How well do first-principles methods describe EuCd2Sb2 (P-3m1)?

Band gap
- calculated, GGA-PBE: 0.00 eV
- calculated, r²SCAN+rVV10: 0.00 eV
- calculated, rMS-RPBEl: 0.00 eV
- calculated, DFT-LDA: 0.00 eV
- calculated, PBEsol+SOC: 0.00 eV
- calculated, GGA-PBEsol: 0.00 eV
- calculated, MS-B86bl: 0.00 eV
- calculated, HSE: 0.35 eV
- calculated, r²SCAN: 0.00 eV
- calculated, RPBE: 0.00 eV
- lab: 0.52 eV (4 K, infrared transmission edge)

Lattice constant c
- calculated, GGA-PBE: 7.63 Å
- calculated, GGA-PBEsol: 7.446 Å
- lab: 7.727 Å (trigonal layered, CaAl2Si2 type, single crystal, 300 K, single-crystal X-ray diffraction)
- lab: 7.707 Å (trigonal, single crystal, single-crystal X-ray diffraction)

Lattice constant a
- calculated, GGA-PBEsol: 4.694 Å
- calculated, GGA-PBE: 4.787 Å
- lab: 4.683 Å (single crystal, single-crystal X-ray diffraction)
- lab: 4.693 Å (trigonal, single crystal, single-crystal X-ray diffraction)

Net moment
- calculated, rMS-RPBEl: 1.395 μB/atom
- calculated, PBEsol+SOC: 1.384 μB/atom
- calculated, r²SCAN+rVV10: 1.396 μB/atom
- calculated, GGA-PBEsol: 1.393 μB/atom
- calculated, RPBE: 1.398 μB/atom
- calculated, r²SCAN: 1.395 μB/atom
- calculated, MS-B86bl: 1.396 μB/atom
- calculated, DFT-LDA: 1.388 μB/atom
- calculated, HSE: 1.4 μB/atom
- calculated, GGA-PBE: 1.394 μB/atom
- lab: 1.4 μB (saturation moment per atom, trigonal, single crystal, in a saturating field, 2 K, isothermal magnetisation)
- lab: 1.39 μB (saturation moment per atom, trigonal layered, CaAl2Si2 type, single crystal, 1.8 K, SQUID magnetization)